Simulation summary

Task: estimate the PBE+U result for BiFeO3 (space group P213).
Answer: largest atomic moment 3.83 μB, magnetisation 0.00 T and lead of parallel spins over the best other order -158 meV per magnetic atom
In the lab, BiFeO3 (perovskite, R3c) shows an ordered moment of 3.7 μB (for Fe, neutron diffraction). In the lab, BiFeO3 (rhombohedral R3c) shows a saturation magnetisation of 0.0149 T (film, 298 K, weak ferromagnetism, maximum field 30 kOe, substrate contribution subtracted, magnetic hysteresis loop).

Q: What does spin-polarised G0W0@HSE06 give for rhombohedral FeF3 (start: HSE06)?
A: The margin from the conduction edge up to the lowest empty d level by G0W0 from HSE06 is 0.00 eV.

Task: estimate the DFT (PBE) result for Nb9C8S2 (space group P-6m2).
Answer: net magnetic moment 0.00 μB/atom

Task: estimate the HSE06 hybrid DFT result for CsBF4 (space group P63mc).
Answer: computed band gap 9.15 eV

Q: What does DFT (PBE) give for AlLaO3 (space group I4/mcm)?
A: The net magnetic moment is 0.00 μB/atom.

Q: What does r2SCAN meta-GGA give for FeBaO3 (space group R3m)?
A: The net magnetic moment is 0.00 μB/atom.
Experimentally, FeBaO3 (cubic perovskite, Pm-3m) has a saturation moment per atom of 0.7 μB (powder, in a saturating field, magnetisation).

Q: What does r2SCAN+rVV10 give for BeS2O7 (space group P-421m)?
A: The volume is 11.6 Å³/atom.

Task: estimate the r2SCAN meta-GGA result for Be2Mn (space group Fd-3m) (no spin).
Answer: volume 8.2 Å³/atom